PBE predicts that KCo₄Ge₂ (I4/mcm) has a formation energy of 0.08 eV atom⁻¹.

PBEsol gives ordered Zr₀.₅Hf₀.₅O₂ (P4/mmm) (at 5 GPa) an atomic volume of 10.6 Å³/atom.

optB86b-vdW predicts that FePtNi₂ (Pmm2) has a net spin moment of 1.18 μ_B/atom.

PBEsol gives CoNi3 (R-3m) (-0.5% uniaxial strain along [0001]) a DOS within ~0.2 eV of EF of 1.216 states/eV per atom, an average vF of 2.979 10⁵ m/s, a spin polarization ratio near the Fermi energy of -73.67 %, a maximum local spin moment of 1.734 μ_B, a strain energy of 0.429 meV atom⁻¹ and a uniaxial stress (+ tensile, − compressive) of -2.031 GPa. As measured, unstrained CoNi3 (alloy, Fm-3m) has an ordered moment of 1.9 μB (for Co, neutron diffuse scattering).